the ordered Cd0.5Zn0.5S(10-10) surface (P63mc) (6.9 Å thin film) was studied in hybrid DFT (HSE06), where its valence band maximum below the vacuum level equals 6.4 eV.

Within PBE+D3(BJ), NbWTe4 (Pmn21) is found to have a cell length a of 3.495 angstrom, a b lattice parameter of 6.456 angstrom, a c-axis length of 13.12 angstrom, a density of 8.827 g/cm^3, an average nearest-neighbor distance ⟨dNN⟩ of 2.752 angstrom and an average layer spacing d_avg of 6.562 angstrom.

Within SevenNet-0 (machine-learned potential), the CsKSe(1 1 0) surface (F-43m) (5.7 Å thin film) is found to have a surface formation energy of 0.1 J/m2.

Within DFT (PBEsol), ZrSiGe2O8 (P2/m) is found to have an E_mix (ref. ZrGe3O8 and ZrSi3O8, both P2/m) of 8.293 meV per atom.

the YPbPS(1 1 0) surface (P4/mmm) (5.7 Å thin film) was studied in DFT (PBEsol) (remark: doubtful: the gap is so narrow that the bands may be crossed or inverted), where its calculated Eg equals 0.1 eV.

A neutral cobalt-site vacancy in B2 BeCo (32-atom supercell) was studied in DFT (PBE), where its average outward movement of the atoms coordinating the defect site equals -0.033 angstrom and its maximum host-atom displacement equals 0.037 angstrom.

PbSiC2 (R3m) ((0001) biaxial strain ε∥ = -1%, ordered-cell indexing) was studied in DFT (LDA), where its calculated largest gap near EF equals 0.422 eV and its calculated HOMO-LUMO energy gap ΔEHL equals 0.422 eV.

A free-standing 2D crystal of InTe (P63/mmc) (2 monolayers) was studied in PBE+D3, where its calculated direct gap Eg,dir equals 1.145 eV. Experimentally, InTe (P63/mmc) has a band gap of 1.8 eV (film, 2 layers, scanning tunnelling spectroscopy).